Calculated properties

Calculations on Mg4SnN4 (P-43m) with GGA-PBE yield a Poisson's ratio (Hill) of 0.261, a longitudinal wave velocity of the polycrystalline aggregate of 6.938 km s⁻¹, a transverse sound velocity v_t of the polycrystalline aggregate of 3.948 km s⁻¹ and a Debye temperature from elastic wave velocities of 544.7 K.

Calculations on zinc-blende GaAs (F-43m) with AM05 yield a Poisson's ratio (Hill) of 0.234, a Vickers hardness H_V from an empirical formula of 6.618 GPa, a longitudinal wave velocity of the polycrystalline aggregate of 4.888 km s⁻¹, a transverse sound velocity v_t of the polycrystalline aggregate of 2.882 km s⁻¹ and a Debye temperature from elastic wave velocities of 335.5 K. In the lab, GaAs (F-43m) shows a Poisson's ratio of 0.24, a microindentation hardness of 720 kgf/mm², a longitudinal speed of sound of 5.09 km/s (298 K), a transverse speed of sound of 3.35 km/s (single crystal, 300 K, piezoelectrically active shear mode) and a Debye temperature of 350 K.

Calculations on Rb2WCl6 (Fm-3m) (fixed Rb2WBr6 cell) with GGA-PBEsol yield a Poisson's ratio (Hill) of 0.145, a longitudinal wave velocity of the polycrystalline aggregate of 1.530 km s⁻¹, a transverse sound velocity v_t of the polycrystalline aggregate of 0.986 km s⁻¹ and a Debye temperature from elastic wave velocities of 102.3 K.

With revPBE, we obtain for B2 RuGa (Pm-3m) a Poisson's ratio (Hill) of 0.298, a longitudinal wave velocity of the polycrystalline aggregate of 5.410 km s⁻¹, a transverse sound velocity v_t of the polycrystalline aggregate of 2.903 km s⁻¹ and a Debye temperature from elastic wave velocities of 398.2 K.

With GGA-PBEsol, we obtain for L12 Fe3Pt (remark: doubtful) a Poisson's ratio (Hill) of 0.372.

Calculations on RbSnI3 (Pm-3m) with RPBE yield a Poisson's ratio (Hill) of 0.296, a longitudinal wave velocity of the polycrystalline aggregate of 2.428 km s⁻¹, a transverse sound velocity v_t of the polycrystalline aggregate of 1.306 km s⁻¹ and a Debye temperature from elastic wave velocities of 115.7 K.

With LDA, we obtain for GaP a Poisson's ratio (Hill) of 0.241, a Vickers hardness H_V from an empirical formula of 8.517 GPa, a longitudinal wave velocity of the polycrystalline aggregate of 6.240 km s⁻¹, a transverse sound velocity v_t of the polycrystalline aggregate of 3.647 km s⁻¹ and a Debye temperature from elastic wave velocities of 445.7 K. In experiments on it, the Poisson's ratio is 0.31 (single crystal), the Knoop hardness is 945 kgf/mm² (sphalerite, 25 g load), the longitudinal speed of sound is 6.32 km/s (298 K), the transverse speed of sound is 3.75 km/s and the Debye temperature is 445 K (zincblende).

With GGA-PBE, we obtain for CsSrI3 (Pm-3m) a Poisson's ratio (Hill) of 0.299, a longitudinal wave velocity of the polycrystalline aggregate of 2.392 km s⁻¹, a transverse sound velocity v_t of the polycrystalline aggregate of 1.280 km s⁻¹ and a Debye temperature from elastic wave velocities of 112.4 K.

Calculations on B1 YAs with GGA-PBE yield a Poisson's ratio (Hill) of 0.226, a longitudinal wave velocity of the polycrystalline aggregate of 5.223 km s⁻¹, a transverse sound velocity v_t of the polycrystalline aggregate of 3.107 km s⁻¹ and a Debye temperature from elastic wave velocities of 351.5 K.

With RPBE, we obtain for zinc-blende ZrC (F-43m) a Poisson's ratio (Hill) of 0.378, a longitudinal wave velocity of the polycrystalline aggregate of 6.277 km s⁻¹, a transverse sound velocity v_t of the polycrystalline aggregate of 2.776 km s⁻¹ and a Debye temperature from elastic wave velocities of 364.8 K. Experimentally, ZrC (Fm-3m) has a longitudinal speed of sound of 8.24 km/s (298 K) and a Debye temperature of 649 K (calorimetric, per gram-atom basis, average or preferred value, low-temperature heat capacity). Experimentally, ZrC (cubic, Fm-3m) has a Poisson's ratio of 0.196 (polycrystal, 293 K).

Calculations on CuO (Fm-3m) with GGA-PBE (remark: doubtful) yield a Poisson's ratio (Hill) of 0.409, a longitudinal wave velocity of the polycrystalline aggregate of 5.693 km s⁻¹, a transverse sound velocity v_t of the polycrystalline aggregate of 2.232 km s⁻¹ and a Debye temperature from elastic wave velocities of 354.8 K. In experiments on CuO (C2/c), the Poisson's ratio is 0.31 (polycrystal, measured elastic data extrapolated to full density) and the Debye temperature is 390 K (calorimetric, low-temperature heat capacity).

With GGA-PBE, we obtain for InAlO3 (Pm-3m) a Poisson's ratio (Hill) of 0.302, a longitudinal wave velocity of the polycrystalline aggregate of 6.814 km s⁻¹, a transverse sound velocity v_t of the polycrystalline aggregate of 3.627 km s⁻¹ and a Debye temperature from elastic wave velocities of 555.1 K.

Calculations on rock-salt SnSb (Fm-3m) with GGA-PBEsol yield a Poisson's ratio (Hill) of 0.294, a longitudinal wave velocity of the polycrystalline aggregate of 3.707 km s⁻¹, a transverse sound velocity v_t of the polycrystalline aggregate of 2.002 km s⁻¹ and a Debye temperature from elastic wave velocities of 218.9 K. Experimentally, SnSb (rhombohedral, incommensurately modulated superlattice, R-3m) has a Debye temperature of 208 K (calorimetric, specific heat).

With r²SCAN, we obtain for Si a Poisson's ratio (Hill) of 0.213, a Vickers hardness H_V from an empirical formula of 10.47 GPa, a longitudinal wave velocity of the polycrystalline aggregate of 9.063 km s⁻¹, a transverse sound velocity v_t of the polycrystalline aggregate of 5.471 km s⁻¹ and a Debye temperature from elastic wave velocities of 662.0 K. Experiment gives Si (Fd-3m) a Poisson's ratio of 0.22 (polycrystal, polysilicon), a Vickers hardness of 11.7 GPa (175 g load), a longitudinal speed of sound of 8.98 km/s (cubic, 0 K), a transverse speed of sound of 5.32 km/s (298 K, quasi-isotropic) and a Debye temperature of 640 K.

With GGA-PBEsol, we obtain for cubic diamond (C) a Poisson's ratio (Hill) of 0.080, a Vickers hardness H_V from an empirical formula of 79.99 GPa, a longitudinal wave velocity of the polycrystalline aggregate of 18.04 km s⁻¹, a transverse sound velocity v_t of the polycrystalline aggregate of 12.19 km s⁻¹ and a Debye temperature from elastic wave velocities of 2231 K. When it is measured, the Poisson's ratio is 0.07 (diamond, CVD), the Knoop hardness is 8000 kgf/mm² (diamond, natural), the longitudinal speed of sound is 18299 m/s (diamond), the transverse speed of sound is 12.31 km/s (cubic, 298 K, quasi-isotropic) and the Debye temperature is 2230 K (diamond).

With LDA, we obtain for Li2Ca (Fd-3m) a Poisson's ratio (Hill) of 0.310, a longitudinal wave velocity of the polycrystalline aggregate of 4.939 km s⁻¹, a transverse sound velocity v_t of the polycrystalline aggregate of 2.594 km s⁻¹ and a Debye temperature from elastic wave velocities of 293.1 K.

Calculations on zinc-blende GaBi (F-43m) with GGA-PBE yield a Poisson's ratio (Hill) of 0.264, a longitudinal wave velocity of the polycrystalline aggregate of 3.031 km s⁻¹, a transverse sound velocity v_t of the polycrystalline aggregate of 1.717 km s⁻¹ and a Debye temperature from elastic wave velocities of 175.6 K.

With GGA-PBE, we obtain for TcO3 (Pm-3m) a Poisson's ratio (Hill) of 0.267, a longitudinal wave velocity of the polycrystalline aggregate of 8.959 km s⁻¹, a transverse sound velocity v_t of the polycrystalline aggregate of 5.052 km s⁻¹ and a Debye temperature from elastic wave velocities of 707.6 K.

Calculations on Cs2InSbBr6 (Fm-3m) with r²SCAN yield a Poisson's ratio (Hill) of 0.296, a longitudinal wave velocity of the polycrystalline aggregate of 2.597 km s⁻¹, a transverse sound velocity v_t of the polycrystalline aggregate of 1.397 km s⁻¹ and a Debye temperature from elastic wave velocities of 136.0 K.

Calculations on AlSb with r2SCAN+rVV10 yield a Poisson's ratio (Hill) of 0.265, a Vickers hardness H_V from an empirical formula of 4.833 GPa, a longitudinal wave velocity of the polycrystalline aggregate of 4.873 km s⁻¹, a transverse sound velocity v_t of the polycrystalline aggregate of 2.757 km s⁻¹ and a Debye temperature from elastic wave velocities of 296.0 K. Experimentally, AlSb (F-43m) has a Poisson's ratio of 0.33 (zincblende), a Knoop hardness of 4 GPa, a longitudinal speed of sound of 4.85 km/s (298 K), a transverse speed of sound of 2.84 km/s and a Debye temperature of 292 K.

Calculations on NaMgF3 (Pm-3m) with PBE+D3(BJ) yield a Poisson's ratio (Hill) of 0.249, a longitudinal wave velocity of the polycrystalline aggregate of 6.855 km s⁻¹, a transverse sound velocity v_t of the polycrystalline aggregate of 3.960 km s⁻¹ and a Debye temperature from elastic wave velocities of 572.4 K.

Calculations on SrHfO3 (Pm-3m) (on the lattice of SrTiO3) with LDA yield a Poisson's ratio (Hill) of 0.313, a longitudinal wave velocity of the polycrystalline aggregate of 7.877 km s⁻¹, a transverse sound velocity v_t of the polycrystalline aggregate of 4.113 km s⁻¹ and a Debye temperature from elastic wave velocities of 606.6 K. Experimentally, unstrained SrHfO3 (orthorhombic perovskite, Pnma) has a longitudinal speed of sound of 6118 m/s (ceramic, 298 K, 91% dense, ultrasonic pulse-echo), a transverse speed of sound of 3531 m/s, or 3.531 km/s (ceramic, 298 K, 91% dense, ultrasonic pulse-echo) and a Debye temperature of 490 K (ceramic, from elastic constants, 91% dense, ultrasonic pulse-echo).

Calculations on AlN (Fm-3m) with GGA-PBE yield a Poisson's ratio (Hill) of 0.168, a longitudinal wave velocity of the polycrystalline aggregate of 11.62 km s⁻¹, a transverse sound velocity v_t of the polycrystalline aggregate of 7.336 km s⁻¹ and a Debye temperature from elastic wave velocities of 1179 K. Experiment gives AlN (P63mc) a Poisson's ratio of 0.25 (ceramic, hot-pressed), a transverse speed of sound of 6.27 km/s (ceramic, hot pressed, 1% porosity) and a Debye temperature of 950 K. Experiment gives AlN (wurtzite, P63mc) a longitudinal speed of sound of 10127 m/s, or 10.127 km/s.

Calculations on AuCu3-type ScIn3 with r²SCAN yield a Poisson's ratio (Hill) of 0.326, a longitudinal wave velocity of the polycrystalline aggregate of 3.712 km s⁻¹, a transverse sound velocity v_t of the polycrystalline aggregate of 1.885 km s⁻¹ and a Debye temperature from elastic wave velocities of 222.0 K.

With GGA-PBEsol, we obtain for rock-salt NaF (Fm-3m) a Poisson's ratio (Hill) of 0.234, a longitudinal wave velocity of the polycrystalline aggregate of 5.710 km s⁻¹, a transverse sound velocity v_t of the polycrystalline aggregate of 3.365 km s⁻¹ and a Debye temperature from elastic wave velocities of 477.9 K. Experiment gives NaF (Fm-3m) a Poisson's ratio of 0.236 (isotropic average of measured elastic constants), a longitudinal speed of sound of 5.663 km/s (NaCl structure, polycrystal, derived from elastic constants and density, VRH average), a transverse speed of sound of 3.323 km/s (NaCl structure, polycrystal, derived from elastic constants and density, VRH average) and a Debye temperature of 492 K (cubic, single crystal).

Calculations on GeTiO3 (Pm-3m) with GGA-PBEsol yield a Poisson's ratio (Hill) of 0.304, a longitudinal wave velocity of the polycrystalline aggregate of 7.984 km s⁻¹, a transverse sound velocity v_t of the polycrystalline aggregate of 4.240 km s⁻¹ and a Debye temperature from elastic wave velocities of 628.4 K.

Calculations on cubic ZnZrF6 with PBE+U yield a Poisson's ratio (Hill) of 0.345, a longitudinal wave velocity of the polycrystalline aggregate of 6.232 km s⁻¹, a transverse sound velocity v_t of the polycrystalline aggregate of 3.028 km s⁻¹ and a Debye temperature from elastic wave velocities of 396.6 K.

Calculations on Rb2TaNbO6 (Fm-3m) with r²SCAN yield a Poisson's ratio (Hill) of 0.225, a longitudinal wave velocity of the polycrystalline aggregate of 7.420 km s⁻¹, a transverse sound velocity v_t of the polycrystalline aggregate of 4.420 km s⁻¹ and a Debye temperature from elastic wave velocities of 616.6 K.

Calculations on antifluorite Mg2Ge (fixed Mg2Si cell) with r²SCAN yield a Poisson's ratio (Hill) of 0.165, a longitudinal wave velocity of the polycrystalline aggregate of 6.362 km s⁻¹, a transverse sound velocity v_t of the polycrystalline aggregate of 4.031 km s⁻¹ and a Debye temperature from elastic wave velocities of 477.6 K. Experiment gives unstrained Mg2Ge (Fm-3m) a Debye temperature of 488 K (calorimetric, specific heat).

Calculations on CSi7 (P-43m) with GGA-PBEsol yield a Poisson's ratio (Hill) of 0.238, a Vickers hardness H_V from an empirical formula of 10.58 GPa, a longitudinal wave velocity of the polycrystalline aggregate of 8.991 km s⁻¹, a transverse sound velocity v_t of the polycrystalline aggregate of 5.274 km s⁻¹ and a Debye temperature from elastic wave velocities of 674.5 K.

With r²SCAN, we obtain for ThOs2 (Fd-3m) a Poisson's ratio (Hill) of 0.441, a longitudinal wave velocity of the polycrystalline aggregate of 3.813 km s⁻¹, a transverse sound velocity v_t of the polycrystalline aggregate of 1.243 km s⁻¹ and a Debye temperature from elastic wave velocities of 157.9 K.

Calculations on Ti3Sn (Pm-3m) with r²SCAN yield a Poisson's ratio (Hill) of 0.323.